When vanadium-site titanium (Ti_{V}) in MgV2O6 (space group No. 12) (1 in 12) is calculated with HSE06 hybrid DFT (remark: doubtful: a label or description may not fit the structure that was computed), the calculated widest band gap in the vicinity of the Fermi level is 2.455 eV.
When Mg2Cd5S5Se2 (space group No. 8) is calculated with HSE06 hybrid DFT, the calculated widest band gap in the vicinity of the Fermi level is 2.260 eV and the calculated energy gap between occupied and unoccupied states is 2.260 eV.
When boron-site silicon (SiB) in Ga3Al2BAs6 (space group No. 5) (16.7% Si) is calculated with r2SCAN+rVV10, the calculated widest band gap in the vicinity of the Fermi level is 1.360 eV and the calculated energy gap between occupied and unoccupied states is 0.000 eV.
When antimony-site arsenic (AsSb) (next to 3 Al and 1 Ga) in Ga5Al3Sb8 (space group No. 35) (1 in 16) is calculated with HSE06 hybrid DFT, the calculated widest band gap in the vicinity of the Fermi level is 1.028 eV and the calculated energy gap between occupied and unoccupied states is 1.028 eV.
When RbAg3Br6 (space group No. 1) is calculated with HSE06 hybrid DFT, the calculated widest band gap in the vicinity of the Fermi level is 2.487 eV.
When Al8P5Sb3 (space group Amm2) is calculated with HSE06 hybrid DFT, the calculated widest band gap in the vicinity of the Fermi level is 1.296 eV and the calculated energy gap between occupied and unoccupied states is 1.296 eV.
We ran DD-r2SCANH on Be substituting for Cu (site 1 of 5) in Cu2WO4 (space group P-1) (1 in 8) (remark: doubtful) and found that its calculated widest band gap in the vicinity of the Fermi level is 1.450 eV. As measured, undoped Cu2WO4 (P1) has a band gap of 1.97 eV (powder, diffuse reflectance).
When kyanite (Al2SiO5) (space group No. 2) is calculated with r2SCAN meta-GGA, the calculated widest band gap in the vicinity of the Fermi level is 6.638 eV and the calculated energy gap between occupied and unoccupied states is 6.638 eV. As measured, it has a band gap of 9.4 eV (kyanite, 300 K, normal-incidence specular reflectance).